DFT results

Calculations on Cu3AsSe4 in #215 (at 1 GPa) with DFT (r2SCAN) yield a volume of 21 Å3/atom.
Calculations on CuLuS2 in #166 with DFT (r2SCAN) yield a volume of 18 Å3/atom. Experiment gives CuLuS2 (Pnma) a volume of 20.06 Å³/atom (diffraction).
With HSE12+SOC, we obtain for CaInCl3 in #63 (on the lattice of CaInBr3) a theoretical electronic band gap of 4.4 eV.
With DFT (r2SCAN), we obtain for RbLiHgF6 in #149 (remark: without LO-TO splitting) a highest phonon wavenumber at q = 0 (without LO–TO splitting) of 464 cm^-1.